First-principles data

With DFT (r2SCAN), we obtain for Y3HgSe2 [Immm] a shear modulus of 40 GPa and a Young's modulus of 101 GPa.
Calculations on Pb6Te5 [C2/m] (nonmagnetic calculation) with r2SCAN+rVV10 yield a density of 8.16 g/cm³, a cohesive energy of 3.15 eV/atom and a states at Fermi level of 0.133 per eV per atom.
With r2SCAN+rVV10, we obtain for Bi8S3 [R-3m] a shear modulus of 19 GPa and a Young's modulus of 49 GPa.
With DFT (r2SCAN), we obtain for Mn3PaO6 [P1] a lowest optical vibration at Γ of 127 cm⁻¹.
With DD-RSH-CAM with spin-orbit coupling, we obtain for Ga2TeS2 [I41md] a calculated band gap of 3.4 eV.
Calculations on Ga4SnSb2Se [I-42m] with r2SCAN+rVV10 yield a lattice thermal conductivity along a at 300 K by the Boltzmann equation in r2SCAN of 11.65 W/(m K), a lattice thermal conductivity along b at 300 K by the Boltzmann equation in r2SCAN of 11.65 W/(m K), a lattice thermal conductivity along c at 300 K by the Boltzmann equation in r2SCAN of 9.62 W/(m K), a free path beyond which half of the heat is carried at 300 K by the Boltzmann equation in r2SCAN of 152.2 nm, a mean lattice thermal conductivity with one isotope of each element at 300 K by the Boltzmann equation in r2SCAN of 11.17 W/(m K) and a share of the heat-carrying phonons' scattering that is by four-phonon collisions in r2SCAN with dispersion forces at 300 K of 12.8 %.
With DFT (r2SCAN), we obtain for LiSnI3(041) surface [Cmc21] a surface energy of 0.1 J/m².
With DFT (r2SCAN), we obtain for TiBe [Pm-3m] a shear modulus of 83 GPa and a Young's modulus of 205 GPa.
Calculations on Mg2Rh5SiB2 [P4/mbm] with DFT (r2SCAN) yield a density of 8.23 g/cm³, an energy above competing phases of -101 meV/atom, a cohesive energy of 5.52 eV/atom and a states at Fermi level of 0.18 per eV per atom.
Calculations on ordered In0.5Al0.5N [Pna21] with r2SCANh yield an energy of formation of -0.9 eV per atom.
Calculations on Ta2Al4C5 [R-3m] with isotropic Eliashberg theory in PBEsol, with spin-orbit coupling yield a superconducting temperature by isotropic Eliashberg theory, with spin-orbit coupling of 3.6 K.
With hybrid DFT (HSE06), we obtain for ZnInGaSe4 [I-4] (temperature: 300) a lattice thermal conductivity in its best direction at 300 K by the Boltzmann equation in HSE06 of 7.00 W/(m K), a mean lattice thermal conductivity with one isotope of each element at 300 K by the Boltzmann equation in HSE06 of 6.67 W/(m K), a share of the heat-carrying phonons' scattering that is by four-phonon collisions at 300 K by the Boltzmann equation in HSE06 of 8.3 %, a free path beyond which half of the heat is carried at 300 K by the Boltzmann equation in HSE06 of 99.5 nm, a lattice thermal conductivity along a at 300 K by the Boltzmann equation in HSE06 of 6.29 W/(m K) and a lattice thermal conductivity along b at 300 K by the Boltzmann equation in HSE06 of 6.29 W/(m K).
Calculations on the (102) surface of Li2HgTl [P4/mmm] with r2SCAN+rVV10 yield a work function of 3.6 eV.
With perturbation theory (r2SCAN), we obtain for InGeO3 [P-31m] an electronic permittivity, as AMSET was given it of 3.8.
With r2SCAN, with independent particles, we obtain for Ag2GeTeS2 [Imm2] (gap: own, wavelength: 365, period: 100, width: 30, height: 150) a film's refractive index n at 365 nm of 3.14 and a film's extinction coefficient k at 365 nm of 1.14.
Calculations on LiPmTe2 [P3m1] with hybrid DFT (HSE06) yield an energy of formation of -1.5 eV per atom.
With DFT (r2SCAN), we obtain for SmRuC2 [Cmcm] a volume of 13 Å³ per atom.
Calculations on InSb3S6 [R3m] with r2SCAN+rVV10 yield a bulk modulus of 38 GPa.
Calculations on BaCd2P2 [P-3m1] with DFT (r2SCAN) yield a calculated Kane energy of the transition across the least direct gap of 5.84 eV.
Calculations on BaLaO [P4/nmm] with r2SCAN, with independent particles yield a film's extinction coefficient k at 365 nm of 1.03 and a film's refractive index n at 365 nm of 1.19.
As measured, Tl2CdGeTe4 (I-42m) has a volume of 31.08 Å³/atom (175 K, diffraction). Calculations on Tl2CdGeTe4 [I-42m] with DFT (r2SCAN) yield a volume of 33 Å³ per atom.
With HSE06, on the structure from r2SCAN+rVV10, of the electrons alone, at long wavelengths, we obtain for NbBO4 [I41/amd] a refractive index in HSE06 of 2.245 and a birefringence in HSE06 of 0.000.
With MPB, on r2SCAN with the gap of HSE06, we obtain for SrLa4Si3O13 [P63] a shortest wavelength at which a waveguide's dispersion is anomalous of 569 nm.
Calculations on Na12LiTl6 [R-3] with r2SCAN+rVV10, from the optical spectrum yield a plasma energy of the free electrons of 2.32 eV.